We ran rev-vdW-DF2 on Ge5Si (P3m1, trigonal) ((11-20)-plane biaxial strain: +2.25%) and found that its E_strained − E_unstrained is 10.13 meV/atom and its mean in-plane normal stress in the tension-positive convention is 3.001 GPa.
When Au3Cd (Pm-3m, cubic) is calculated with PET-OMAD-S (machine-learned potential) (remark: without LO-TO splitting), the highest optical phonon frequency at Γ is 146 cm⁻¹.
When ordered Al0.25Ga0.75P (P-43m, cubic) is calculated with LDA, the ΔHf is -0.44 eV atom⁻¹.
Measurements on GaAs0.5Sb0.5 (alloy, F-43m) find a band gap of 0.81 eV. We ran PBE0 on CuAu-ordered GaAs0.5Sb0.5 and found that its calculated Eg is 1.33 eV.
We ran r²SCAN on ordered In0.5Al0.5N (P3m1, trigonal) ((0001)-plane biaxial strain: +0.8%) and found that its cell volume per atom is 13.1 Å^3/atom.
When ScAlAs2 (P-4m2) is calculated with PBEsol, the density is 3.633 g cm⁻³, the average distance from each atom to its closest neighbor is 2.513 Å, the lattice constant a is 4.086 Å, the c is 6.073 Å and the average distance from the As site to its 4 nearest neighbors is 2.547 Å.
Experimentally, SiO2 (amorphous) has an electron mass of 0.5 m_e (film, tunnelling effective mass, thermally grown thin oxide, Fowler-Nordheim tunnelling). We ran LDA on β-cristobalite silica (I-42d, tetragonal) (under 8 GPa) and found that its CBM effective mass is 0.73 m0.
When TiNiSn (F-43m) is measured, the volume is 17.44 Å³/atom (diffraction). When half-Heusler titanium nickel tin is calculated with PBEsol, the cell volume per atom is 16.9 Å^3/atom.
When SnCa (Cmcm, orthorhombic) (constrained to the BaSn lattice) is calculated with PBE, the DOS within ~0.2 eV of EF is 0.521 states/eV per atom and the average electron speed at the Fermi level is 4.259 10⁵ m/s.
Measurements on WB (tetragonal, I41/amd) find a density of 15.5 g/cm³. We ran PBEsol on tungsten monoboride (P-6m2, hexagonal) and found that its density is 14.31 g cm⁻³, its average distance from each atom to its closest neighbor is 2.269 Å, its lattice constant a is 2.948 Å, its c is 3.000 Å and its average distance from the B site to its 6 nearest neighbors is 2.269 Å.
When Al2CaGe2 (P-3m1, trigonal) is calculated with PBEsol (remark: doubtful), the intraband plasma frequency ωp (E ∥ ab) is 2.233 eV.
When Al4AsP3 (P-43m) is calculated with GW (G0W0 from PBE), the calculated Eg is 1.92 eV.
In the lab, unstrained AlSb (F-43m) shows a volume of 28.86 Å³/atom (diffraction). We ran PBE+D3 on zincblende aluminum antimonide (under uniaxial strain of -3% in the [110] direction) and found that its cell volume per atom is 29.3 Å^3/atom.
We ran PET-OMAD-S (machine-learned potential) on HgBaO2 (R-3m, rhombohedral) and found that its GH is 12.93 GPa, its E_VRH is 35.71 GPa, its elastic stiffness constant C11 is 60.96 GPa, its elastic stiffness constant C12 is 30.01 GPa, its elastic stiffness constant C13 is 42.17 GPa and its elastic stiffness constant C33 is 136.2 GPa.
When ZrV2C3 (I4/mmm) is calculated with r²SCAN, the DOS within ~0.2 eV of EF is 0.559 states/eV per atom, the GH is 180.7 GPa, the E_VRH is 439.6 GPa, the elastic stiffness constant C11 is 495.6 GPa, the elastic stiffness constant C12 is 157.6 GPa and the elastic stiffness constant C13 is 120.5 GPa.
Measurements on unstrained GaAs (F-43m) find a hole mass of 0.51 m_e (300 K). When zincblende gallium arsenide (F-43m, cubic) (+2.25% [110]/[001] shear strain) is calculated with mBJ, the mh* (harmonic average over directions) is 0.183 m0.
When Al3NSb2 (I-4m2, tetragonal) is calculated with PW91, the cell volume per atom is 22.0 Å^3/atom.
In the lab, unstrained CaO (phase not stated) shows an electron mass of 0.68 m_e (700 to 800 K, polaron, Hall mobility). We ran PBE on lime (CaO) (uniaxial ε_[111] = +1.6%, ε⊥ = 0) and found that its CBM effective mass is 0.59 m0.
When LiYTe2 (R-3m) is calculated with LDA (remark: without LO-TO splitting), the highest optical phonon frequency at Γ is 230 cm⁻¹.
When sodium yttrium sulfide (R-3m, rhombohedral) (under 0.5 GPa) is calculated with PBEsol, the volumetric strain is -1.015 %.
We ran RPBE on VTaN (P3m1, trigonal) and found that its cell volume per atom is 12.3 Å^3/atom.
As measured, YTaO4 (P2/c) has an optical gap of 5.1 eV (at an unstated temperature, from absorption and luminescence, on a powder). When YTaO4 (I41/amd) is calculated with PBEsol, the calculated Eg is 4.36 eV.
When hcp hafnium (+3% [0001]/[11-20] shear strain) is calculated with PBEsol, the average distance from each atom to its closest neighbor is 3.056 Å, the shortest center-to-vertex distance in the Hf coordination polyhedron is 3.056 Å and the distance from hafnium to the furthest atom in its first coordination sphere is 3.160 Å.
When Na2ClF (P4/mmm, tetragonal) is calculated with PBEsol, the density is 2.310 g cm⁻³, the average distance from each atom to its closest neighbor is 2.612 Å, the average distance between Cl and its 6 nearest neighbours is 2.623 Å and the average distance between F and its 6 nearest neighbours is 2.623 Å.
When Al2GaN3 (alloy, P63mc) is measured, the band gap is 4.87 eV (film, optical transmittance and reflectance). We ran PW91 on Al2GaN3 (P3m1, trigonal) ((0001)-plane biaxial strain: -3%) and found that its calculated Eg (direct) is 3.161 eV.
When zincblende gallium antimonide (F-43m, cubic) ((001)-plane biaxial strain: -1.2%) is calculated with PET-OMAD-S (machine-learned potential), the cell volume per atom is 28.2 Å^3/atom.
We ran r²SCAN on TiRu2 (I4/mcm) (on the lattice of TiSb2) and found that its DOS within ~0.4 eV of EF is 1.527 states/eV per atom.
When hexagonal diamond Si (P63/mmc) (-1.5% biaxial strain in the (10-10) plane) is calculated with PET-OMat-S (machine-learned potential), the E_strained − E_unstrained is 6.114 meV/atom and the mean in-plane normal stress in the tension-positive convention is -3.193 GPa.
When WSiC2 (P63mc, hexagonal) is calculated with PET-OMAD-S (machine-learned potential), the ΔHf is 0.29 eV atom⁻¹.
When Cu2O (Pn-3m) is measured, the band gap is 2.17 eV (cuprite, single crystal, 1.2 K, optical absorption). When Cu2O (Pn-3m) is calculated with WC, the calculated Eg is 0.54 eV.
When AuLaGe (P63mc, hexagonal) is calculated with PET-OMAD-S (machine-learned potential), the ΔHf is -0.93 eV atom⁻¹.
We ran GLLB-SC on Li4Cl3F (Pm-3m, cubic) and found that its calculated Eg is 10.25 eV.